Computed values

r2SCAN run on TaCl3 [C2/m] finished: lattice constant a = 6.200 Å, lattice constant b = 9.867 Å, cell angle β = 105.85 degrees
vdW-DF-cx run on iridarsenite (IrAs2) [P21/c] finished: lattice constant a = 6.071 Å, lattice constant b = 6.089 Å, lattice constant c = 6.183 Å, cell angle β = 113.21 degrees [measured: a = 6.055, b = 6.072, c = 6.159 Å (powder, on the paper's own axes)]